Crystal; Space group; Case; experimental value; Theory; Remark; Highest zone-center phonon frequency [cm⁻¹]
RbLiPtF6; No. 149; -; -; GGA-PBEsol; without LO-TO splitting; 582
CsCl-type BaTe; -; (001) in-plane biaxial strain of -1%; -; GGA-PBEsol; without LO-TO splitting; 76
orthorhombic tridymite (SiO2); No. 20; uniaxially strained by +1.6% along [100]; unstrained SiO2 (rutile (stishovite), P42/mnm): highest zone-centre phonon = 967 cm⁻¹ (Raman scattering); GGA-PBEsol; without LO-TO splitting; 1235
ScIrGa2; Cmcm; +3% uniaxial strain along [010]; -; r2SCAN meta-GGA; without LO-TO splitting; 240
BaIn2Ga2; No. 139; at p = 2 GPa; -; r2SCAN meta-GGA; without LO-TO splitting; 223
Nb4Mo; No. 87; -; -; HSEsol; without LO-TO splitting; 230
V3CuN; No. 221; -; -; PET-OMat-S (machine-learned potential); without LO-TO splitting; 757
Li2MgI4; No. 12; -; -; LC-ωPBE; without LO-TO splitting; 332
MgScInS4; No. 74; -; -; r2SCAN meta-GGA; without LO-TO splitting; 378
K3TaSeTe3; No. 160; uniaxial strain ∥ [1-100]: +2.4%, transverse dimensions constant; -; r2SCAN meta-GGA; without LO-TO splitting; 282
Ca4PbO5; No. 87; -; -; GGA-PBEsol; without LO-TO splitting; 408
LiC2S2; No. 12; -; -; MACE-MPA-0 (machine-learned potential); without LO-TO splitting; 1347
NiAs-type BaO; P63/mmc; -3% biaxial strain in the (11-20) plane, other dimensions held; unstrained BaO (Fm-3m): highest zone-centre phonon = 146 cm⁻¹ (infrared TO mode); MACE-MPA-0 (machine-learned potential); without LO-TO splitting; 389
Ca2Cu2PAs; No. 187; -; -; r2SCAN meta-GGA; without LO-TO splitting; 268
InBPSb; No. 25; -; -; r2SCAN meta-GGA; without LO-TO splitting; 771
CsNaOsO4; I-4; -; -; HSE06 hybrid DFT; without LO-TO splitting; 930